First-principles data

Calculations on Na2BePbP2 (space group P3m1, No. 156) with DFT-PBEsol yield an atomic volume of 22 Å3/atom. Calculations on Co2Ni2CuRu2 (space group Pm) with DFT-HSE06 yield a magnetization M of 1.2 μ_B/atom. Calculations on MnPb4 (space group Fmmm) with DFT-PBEsol (remark: not the ground state) yield a calculated energy band gap of 0.0 eV. Calculations on C2H3AgClN (space group P21/m, No. 11) with DSH yield a calculated energy band gap of 6.4 eV. With HSE06+D3(BJ), we obtain for C13H10N4O5 (space group C2, No. 5) (at 1.5 GPa) a calculated Eg (direct) of 2.813 eV. With DFT-PBEsol, we obtain for Ca3MgZn2N2P2 (space group Pm, No. 6) an E_onset (α = 10 μm⁻¹) of 2.136 eV, a spectral reflectance at 589 nm of 36.55 %, an index of refraction n for 589 nm light of 4.011, an extinction coefficient at 589 nm of 0.420, an index of refraction n for 193 nm light of 1.541 and an extinction coefficient at 193 nm of 1.891. Calculations on molybdenum mononitride (space group P63/mmc, No. 194) with DFT-r2SCAN yield an incompressibility of 371 GPa. In the lab, MoN (P63mc) shows a bulk modulus of 345 GPa (powder, synchrotron X-ray diffraction in a diamond anvil cell). Calculations on Ti2ZrSe4Te2 (space group P-3m1, No. 164) with HSE06+D3(BJ) (remark: doubtful: it includes the strain energy of another functional's geometry) yield an E_form of -1.2 eV/atom. Calculations on Ti3MoC3N (space group R3m, No. 160) with DFT-PBEsol yield an atomic volume of 10 Å3/atom. With DFT-PBEsol, we obtain for Ti3Rh6In2Sn (space group Immm) an atomic volume of 15 Å3/atom. Calculations on LaRuMnSi2 (space group I-4m2, No. 119) with DFT-PBEsol yield an orbital part of the moment on the most strongly magnetic element of 0.028 μ_B, a ν_VRH of 0.266, a polycrystalline longitudinal sound velocity of 5.831 km/s, a transverse sound velocity vt of the polycrystalline aggregate of 3.293 km/s and a Debye temperature ΘD from the average sound velocity of 423.8 K. With DFT-PBEsol, we obtain for CrTi2Te4 (space group C2/m) (spins 120° spiral) a maximum site-projected spin moment of 2.830 μ_B, a total energy with respect to the solution started from parallel spins of 39.05 meV per Cr atom and a DOS within ~0.4 eV of EF of 0.758 states/eV per atom. With MS-PBEl, we obtain for Ti2NbSiGe5 (space group C2, No. 5) a DOS within ~0.2 eV of EF of 0.325 states/eV per atom. Calculations on Cs3SO4F (space group P-43m, No. 215) with SevenNet-l3i5 (machine-learned potential) yield a polycrystalline longitudinal sound velocity of 3.153 km/s, a transverse sound velocity vt of the polycrystalline aggregate of 1.712 km/s and a Debye temperature ΘD from the average sound velocity of 196.7 K. Calculations on GaB5P6 (space group P3m1, No. 156) (-3% biaxial strain in the (10-10) plane) with GFN1-xTB (tight binding) yield a calculated energy band gap of 0.4 eV. With optB88-vdW, we obtain for PbHg2ZnSe4 (space group Pm, No. 6) an E_form of -0.4 eV/atom.